DFT results

Stillinger-Weber (force field) gives Zn2SSe (P3m1) (+0.75% uniaxial strain along [0001]) an energy relative to the unstrained cell of 0.442 meV/atom and a uniaxial stress, positive in tension of 0.950 GPa.
HSE12s predicts that Ag₃CdPt₆ (Pm) ((010) plane strained biaxially by +0.75%) has a calculated band gap of 0.00 eV.
PBEsol+D3(BJ) predicts that P (R-3m) has a volume of 19.8 Å³/atom. In experiments on P (Cmce), the volume is 19.03 Å³/atom (293 K, diffraction).
DFT (PBEsol) gives In₃MoNb₂Hf₆ (Cmmm) (remark: without LO-TO splitting) a highest zone-center phonon frequency of 195 cm-1.
r2SCAN+D3(BJ) gives Bi3InS6 (R3m) a lattice constant a of 3.957 Å, a lattice constant c of 55.61 Å, a density of 6.170 g/cm³, a mean distance to the nearest neighbour of 2.716 Å, a shortest distance from Bi to its first shell of neighbours of 2.705 Å and a longest distance from Bi to its first shell of neighbours of 2.968 Å.
DFT-LDA gives SnCoFeV (F-43m) (remark: without LO-TO splitting) a highest zone-center phonon frequency of 243 cm-1.
DFT (PBEsol) predicts that In2BiSbSe4 (P2/m) (-1.6% biaxial strain in the (001) plane) has a volume of 26.3 Å³/atom.
r2SCAN meta-GGA predicts that SnMgLi₂Se₂Te₂ (C2) (remark: doubtful) has a hole mass (harmonic mean over directions) of 0.660 m_e.
BEEF-vdW predicts that SnGeSe₄ (C2/m) has a volume of 27.7 Å³/atom.
HSE06+BSE gives Li2O (Fm-3m) a binding energy of the lowest direct exciton of 0.968 eV, an energy of the lowest bright exciton of 6.109 eV and a refractive index at 589 nm with excitons of 1.829. Experiment gives Li2O (Fm-3m) a refractive index of 1.644 (antifluorite (C1), at 589 nm).
optB86b-vdW gives HgCd₄S₄Se (R3m) a mean electron effective mass of 0.05 m_e.
DFT-LDA gives ZnCd₂CaS₄ (R3m) a mean electron effective mass of 0.15 m_e.